r2SCAN predicts that SrCaSn (P-62m) has a volume of 35.1 Å³ per atom. When SrCaSn (Pnma) is measured, the volume is 35.12 Å³/atom (diffraction).
r2SCAN predicts that CoNiSi (Pnma) has a volume of 10.5 Å³ per atom.
r2SCAN predicts that La2GaSn (Amm2) has a magnetization M of 0.26 μB per atom.
r2SCAN predicts that Co2Pt9Zn (P4/mmm) has a calculated band gap of 0.00 eV.
r2SCAN gives LaNiPdSb2 (P4/nmm) an average Bader charge of La of 1.58 e, an average Bader charge of Ni of -0.43 e, an average Bader charge of Pd of -0.62 e and an average Bader charge of Sb of -0.27 e.
r2SCAN gives SrCu6As4 (I4/mmm) a real dielectric function ε1(633 nm) of -0.35 and an optical dielectric constant (imaginary part, 633 nm) of 9.4.
r2SCAN+rVV10 shifted to the HSE06 gap predicts that C11H10N2O2 (P21) has a RI (long-wavelength limit) of 1.78, an ε∞ of 3.17, a refractive index at 589 nm of 1.83, a double refraction at long wavelengths of 0.254, a birefringence Δn at 589 nm of 0.294 and a Vd of 23.
HSE06 gives NdCrOS2 (C2/m) (remark: 4f levels left out) a calculated band gap of 1.20 eV.